Compound & Space group & System & measured & Functional & Remark & Result \\
\hline
MgZnO2 & R-3m & neutral Zn vacancy, under -1.5% of biaxial strain in the (0001) plane ({111} on the underlying cubic axes), 28-atom cell & MgZnO2 (alloy, P63mc): band gap 4.5 eV (film) & HSE06+D3(BJ)-ATM & - & theoretical widest gap near the Fermi level 4.497 eV; theoretical gap between filled and empty levels 0.000 eV; net spin moment of the cell 2 μB; largest spin moment on one atom 0.201 μB \\
ordered HfSi0.5Ge0.5O4 & #65 & - & - & MACE-MPA-0 (machine-learned potential) & - & bulk modulus 212 GPa \\
zinc-blende Si0.5Ge0.5 & - & (110)-oriented surface, 21.5 Å film, hydrogen-capped & Si0.5Ge0.5 (alloy, amorphous): optical gap 1.45 eV (film, hydrogenated a-Si,Ge:H, about 50 at.% Ge, glow discharge, Tauc plot) & HSE06@PBE & - & theoretical band gap 1.36 eV \\
rutile vanadium dioxide & - & (001)-oriented surface, 5.6 Å film & VO2 (P21/c): work function 4.81 eV & PBEsol & - & work function 4.81 eV \\
CsCl-type IrAl & - & (110)-oriented surface, 6.3 Å film & - & PBEsol & - & mean distance to the nearest neighbour 2.552 Å; distance between the film's outermost nuclei 4.383 Å; shortest distance between two atoms 2.512 Å \\
HfSn & - & (11-20)-cut slab, about 8 Å thick, with Li for the outermost Hf & - & PBEsol & - & mean distance to the nearest neighbour 3.023 Å; height between the outermost atoms 6.346 Å; distance from a replaced site to the nearest atom of the rest of the film 3.002 Å \\
indium monosulfide & #194 & two-dimensional crystal, 1 layer & - & HSE06 & - & electron affinity 4.12 eV \\
dipotassium oxide & #147 & (0001)-oriented surface, 9.1 Å film & - & SevenNet-0 (machine-learned potential) & - & surface energy -0.13 J/m² \\
ordered Ga0.5Al0.5N & #160 & - & - & PBE & - & theoretical smallest direct gap 2.801 eV \\
ordered Ga0.5Al0.5P & #26 & - & - & WC & - & volume 20.7 Å³ per atom \\
2H-silicon carbide & - & (10-10)-oriented surface, 10.7 Å film, hydrogen-capped & - & PBE & - & electron affinity 2.19 eV \\
wurtzite tin carbide & - & (10-10)-oriented surface, 9.2 Å film, hydrogen-capped & - & PW91 & - & ionization potential 4.49 eV \\
TiTaSi4 & #22 & substitutional vanadium on the Ti site, 1 in 6 & - & r2SCAN & - & density of states within about 0.4 eV of the Fermi level 0.286 states/eV per atom \\
ordered W0.5Mo0.5SSe & #187 & substitutional As on the Se site, 1 in 8 & - & rev-vdW-DF2 & - & substitution energy 1.58 eV \\
C15 ZrZn2 & #227 & substitutional Ag on the Zn site, 1 in 16 & - & r²SCAN+rVV10 & - & substitution energy 0.67 eV \\
NbW3S4Se4 & P3m1 & - & - & GFN1-xTB (tight binding) & - & density of states within about 0.4 eV of the Fermi level 0.294 states/eV per atom \\
In2GaTe3 & #164 & neutral In-site vacancy, 24-atom cell & - & PBE & - & density of states within about 0.4 eV of the Fermi level 0.351 states/eV per atom \\
Ti2CN & Pmmn & (100) surface, 9.0 Å film & - & PBE & - & density of states within about 0.2 eV of the Fermi level 0.429 states/eV per atom \\
NiAl7 & #2 & neutral N in an interstitial position, 32-atom cell, Ni-rich & - & MACE-MPA-0 (machine-learned potential) & - & defect formation energy -1.04 eV \\
rock-salt hafnium nitride & #225 & (110)-oriented surface, 6.4 Å film & - & PBEsol & - & mean distance to the nearest neighbour 2.163 Å; distance between the film's outermost nuclei 4.616 Å; shortest distance between two atoms 2.162 Å \\
ordered PtS0.5Te0.5 & #160 & - & - & PBE & - & density of states within about 0.2 eV of the Fermi level 0.529 states/eV per atom; mean Fermi velocity 6.554 10⁵ m/s \\
nickel monosilicide & #59 & (010)-oriented surface, 6.6 Å film & - & PBEsol & - & surface energy 1.93 J/m² \\
HfTa3Se8 & #47 & - & - & LDA & - & theoretical band gap 0.00 eV \\
orthorhombic PdS2 & Pbca & sheet, 1 layer & - & LDA & - & electron affinity 4.60 eV \\
ordered Ge1.5Si1.5N4 & #166 & substitutional Al on the Ge site, 1 in 6 & - & PBE & - & substitution energy -1.69 eV \\
SnGeSSe & Pm & sheet, 1 layer & - & rev-vdW-DF2 & - & cleavage energy 0.56 J/m² \\
PbSi4CGe4 & #44 & - & - & PBEsol & doubtful & density of states within about 0.4 eV of the Fermi level 0.152 states/eV per atom \\
MoCoSi & #216 & (110)-oriented surface, 9.8 Å film & - & PBEsol & doubtful: it includes the strain energy of another functional's geometry & surface energy 2.15 J/m² \\
Fe8CoNi7 & #10 & - & - & PBEsol & - & lattice constant a 4.297 Å; lattice constant b 4.947 Å; lattice constant c 8.211 Å; β of the conventional cell 99.87 ° \\
WMo2TiSe8 & #187 & neutral Se-site vacancy (site 4 of 4), 36-atom cell, from the pure elements & - & PBE+D3(BJ) & - & defect formation energy 3.34 eV \\
GeBiSbSe4 & R3m & - & - & HSE06 & doubtful: the step to a band edge, which was taken from another method's bands, may not hold here & theoretical smallest direct gap 0.196 eV \\
Hf3Ni2Si3 & #63 & substitutional Ge on the Si site (next to 2 Ni), 16.7% Ge & - & PW91 & - & density of states within about 0.4 eV of the Fermi level 0.469 states/eV per atom \\